We ran r²SCAN on a neutral F vacancy in KCdCO3F (P-6c2) (42-atom cell) and found that its average outward movement of the atoms coordinating the defect site is -0.139 Å and its largest displacement magnitude among host-lattice atoms is 0.139 Å.

When HfIr2Sc (110) (P4/mmm, #123) (8.8-Å-thick slab) is calculated with r²SCAN, the electron work function is 4.28 eV.

When InZn5Zr6 (Immm, #71) is calculated with HSEsol, the calculated energy band gap is 0.00 eV.

When Ag3AlLa (100) (I4mm, #107) (4.3-Å-thick slab) is calculated with PET-OMAD-S (machine-learned potential), the specific surface energy is 0.97 J/m2.

We ran N12-SX on BrTe2ThTl (010) (P21/m, #11) (8.9-Å-thick slab) and found that its conduction band minimum below the vacuum level is 3.27 eV.

When an I_Se center in selenium (Se) (Pm-3m, #221) (1 in every 32 substituted) is calculated with PBEsol, the mean density of states in a window of roughly ±0.4 eV centred on EF is 0.515 states/eV per atom.

When a Zn_In center (next to 12 Cu, 3 Hf and 1 In) in Cu8HfIn3 (Cm, #8) (1 in every 9 substituted) is calculated with optPBE-vdW (remark: doubtful: it includes the strain energy of another functional's geometry), the substitution energy is -0.18 eV.

When Al2GaN3 (010) (Cc, #9) (9.4-Å-thick slab) is calculated with r2SCAN+rVV10+SOC, the calculated energy band gap is 2.79 eV. Measurements on Al2GaN3 (alloy, P63mc) find a band gap of 4.87 eV (film, optical transmittance and reflectance).

When C4MoSi2Ti (P3m1, #156) is calculated with HSE06, the mean density of states in a window of roughly ±0.4 eV centred on EF is 0.212 states/eV per atom.

We ran r²SCAN on Mo substituting for Si in monoclinic Cu2SiS3 (Cc) (1 in 6) and found that its substitution energy is 0.77 eV.

When Mo3S2Se4TaTe2 (Cm, #8) is calculated with r2SCAN+D3(BJ), the enthalpy of formation is -0.73 eV per atom.

We ran r²SCAN on YRu4P2 (P42/mnm) and found that its unit-cell parameter a is 7.441 Å, its lattice parameter c is 3.762 Å, its density is 8.852 g/cm3, its average distance from each atom to its closest neighbor is 2.441 Å and its smallest interatomic separation is 2.366 Å.